Crystal  Symmetry  Case  Method  Result  measured
MgZnO2  P-3m1  +0.5% uniaxial deformation along [0001]  HSE06 hybrid DFT  theoretical minimum vertical band gap 3.693 eV  MgZnO2 (alloy, P63mc): band gap = 4.5 eV (film)
YCoSn2  Cmcm  -  r2SCAN meta-GGA  ρ_calc 7.798 g cm⁻³; average nearest-neighbour interatomic distance 2.720 Å; lattice parameter along the a axis 4.235 Å; b-axis lattice constant 10.77 Å; lattice parameter c 7.195 Å; average distance from the Sn site to its 12 nearest neighbors 3.083 Å  -
Ti3Pt  Pm-3n  +4.5% shear strain between [001] and [110]  revTPSS  DOS within ~0.2 eV of E_F 1.214 states/eV per atom  -
Cs2AuScH6  Cm  -  GGA-PBEsol  formation energy -0.3 eV/atom  -
Sb2Se2Te  R3m  -  HISS  theoretical bandgap 0.7 eV  -
W8SiGe3  P422  -  MACE-MPA-0 (machine-learned potential)  atomic volume 15 Å3/atom  -
Cu2AgZn  P4/mmm  -  vdW-DF3-opt2  atomic volume 13 Å3/atom  -
In4AlAs2P3  Imm2  -  GGA-PBEsol  theoretical bandgap 0.5 eV  -
MgMoN2  P63/mmc  +3% biaxial strain in the (0001) plane, other dimensions held  SevenNet-0+D3(BJ) (machine-learned potential)  strain energy E_s 38.04 meV atom⁻¹; average in-plane stress (tensile positive) 18.86 GPa  -
wurtzite-derived Mg2PN3  -  -  r²SCAN+D3(BJ)  atomic volume 11 Å3/atom  volume = 10.87 Å³/atom (diffraction)
FeCu3  P4/mmm  -  HSE06 hybrid DFT  total magnetic moment per atom 0.0 μB per atom  -
MnAgZnIn  P4mm  -1.5% uniaxial deformation along [110]  DFT-LDA  DOS within ~0.2 eV of E_F 0.508 states/eV per atom; average Fermi velocity 4.611 10⁵ m/s; maximum local spin moment 3.545 Bohr magnetons  -